Compound & Space group & Case & Functional & Remark & Result & experimental value \\
\hline
LiCuBr$_2$ & P4/mmm, no. 123 & - & PBEsol & - & volume per atom 19 Å³/atom & - \\
Mn$_2$VSbTe$_5$ & - & 2D slab, +3% biaxial strain in its plane & PBEsol & - & total magnetic moment per atom 1.3 μB per atom & - \\
K$_3$NaCrCl$_6$ & R$\bar{3}$m, no. 166 & - & r²SCAN & - & volume per atom 29 Å³/atom & - \\
Hf$_2$ZrCN$_2$ & P$\bar{3}$m1, no. 164 & +3% uniaxial strain along [0001] & PBE & - & DOS near E$_F$ (about ±0.2 eV) 0.262 states/eV per atom & - \\
CoNiCu & Imm2, no. 44 & -1.5% biaxial strain in the (100) plane & PBEsol & - & volume per atom 11 Å³/atom & - \\
PtPd$_2$NiSi$_4$ & Pm, no. 6 & -1.6% biaxial strain in the (001) plane & PW91 & - & computed band gap 0.0 eV & - \\
rorisite (CaFCl) & P4/nmm, no. 129 & - & PBEsol & - & static dielectric constant ε$_0$ 10 & - \\
ZrSnSe4 & - & sheet, +0.5% uniaxial strain along a shortest lattice vector & PBEsol & - & lateral strain ε$_{lat}$ (in-plane) -0.236 % & - \\
Pb$_2$LaNbO$_6$ & Pmm2, no. 25 & - & PBEsol & - & ΔH$_f$ -2.3 eV atom⁻¹ & - \\
CsCl-type ruthenium monoaluminide & - & - & PBEsol & - & bulk modulus B 221 GPa & bulk modulus = 208 GPa \\
RuCrCN & P6$_3$mc, no. 186 & at 5 GPa & r²SCAN & - & volume strain ε$_V$ -1.713 % & - \\
YScN2 & P4/mmm & - & PBE & - & ΔH$_f$ -2.0 eV atom⁻¹ & - \\
Bi$_2$SeTe$_2$ & - & 2D slab & HSE06 & - & computed band gap 1.5 eV & - \\
SrPbTi$_2$O$_6$ & P4/mmm, no. 123 & +0.5% biaxial strain in the (001) plane & r²SCAN & - & lattice parameter a 3.945 Å; unit-cell parameter c 7.830 Å; calculated density 6.630 g/cm^3; nearest-neighbor distance averaged over all atoms 2.124 Å; shortest bond length from Pb to its first coordination sphere 2.790 Å; longest Pb–X distance (X = first-shell neighbor) 2.804 Å & - \\
La$_2$YLuO$_6$ & Pm, no. 6 & - & SevenNet-l3i5 (machine-learned potential) & without LO-TO splitting & ω$_{max}$(Γ) 539 cm-1 & - \\
AlTaO$_4$ (aluminium tantalate) & C2/c, no. 15 & +2.25% biaxial strain in the (001) plane, other dimensions held & PBEsol & doubtful & hole effective mass m$_h$* harmonically averaged over directions 0.954 m₀ & - \\
Mn$_2$SiTeO$_7$ & Cm, no. 8 & -0.8% biaxial strain in the (001) plane & PBEsol & - & volume per atom 12 Å³/atom & - \\
CsW2O6 & Fd-3m & -2% biaxial strain in the (001) plane & PBEsol & - & strain energy 10.16 meV per atom; mean in-plane stress (negative in compression) -5.278 GPa & - \\
PbIrAs2 & R3m & at 4 GPa & BLYP & - & DOS near E$_F$ (about ±0.2 eV) 0.574 states/eV per atom; mean Fermi speed 4.850 10⁵ m/s & - \\
LaBi$_2$FeO$_6$ & R3, no. 146 & - & PBEsol & - & total magnetic moment per atom 0.5 μB per atom & - \\
KLiNb2O6 & R3m & -1.6% biaxial strain in the (0001) plane & r²SCAN & - & lattice parameter a 5.665 Å; calculated density 3.595 g/cm^3; nearest-neighbor distance averaged over all atoms 1.916 Å; shortest bond length from O to its first coordination sphere 1.797 Å; out-of-plane strain ε$_⊥$ for the (0001) orientation 0.591 % & - \\
TiPtSi$_2$ & Pmn2$_1$, no. 31 & -3% biaxial strain in the (100) plane & PBE & - & volume per atom 14 Å³/atom & - \\
InGaPAs & R3m & - & MACE-MPA-0 (machine-learned potential) & - & ΔH$_f$ -0.3 eV atom⁻¹ & - \\
L12 Pt$_3$Sn & Pm$\bar{3}$m, no. 221 & - & PBEsol & - & volume per atom 16 Å³/atom & volume = 16.00 Å³/atom (diffraction) \\
HfCrSb2 & P-3m1 & -1% biaxial strain in the (0001) plane & PBEsol & - & volume per atom 21 Å³/atom & - \\
TaO$_2$ (tantalum(IV) oxide) & - & 2D slab & PET-OMAD-S (machine-learned potential) & - & lowest q = 0 optical phonon frequency ν$_{opt}$ (minus sign if imaginary) 361.9 cm-1 & - \\
Ni$_3$Au$_3$Sn$_2$ & Pm, no. 6 & - & PBE & - & DOS near E$_F$ (about ±0.2 eV) 0.485 states/eV per atom & - \\
Hf$_3$Si$_3$N$_8$ & Pm, no. 6 & - & GLLB-SC & - & computed smallest direct gap 4.236 eV & - \\
NiAuCuAl & F$\bar{4}$3m, no. 216 & - & WC & - & DOS near E$_F$ (about ±0.2 eV) 0.438 states/eV per atom; mean Fermi speed 7.866 10⁵ m/s & - \\
PbCdSe$_2$ & R3m, no. 160 & - & PBEsol & - & electron effective mass m* 0.47 m₀ & - \\
MgZnS2 & P-4m2 & - & GW (G₀W₀@PBE) & - & computed band gap 4.0 eV & - \\
VSSe & P$\bar{3}$m1, no. 164 & - & LDA & - & total magnetic moment per atom 0.2 μB per atom & - \\